{"formula": "chalcopyrite-type ZnSnP2", "observed": "band gap = 1.68 eV", "xc": "DFT-HSE06", "calculated band gap [eV]": 1.75}
{"formula": "Ca2CuSi", "sg": "Amm2", "xc": "DFT-PBEsol", "calculated band gap [eV]": 0.00}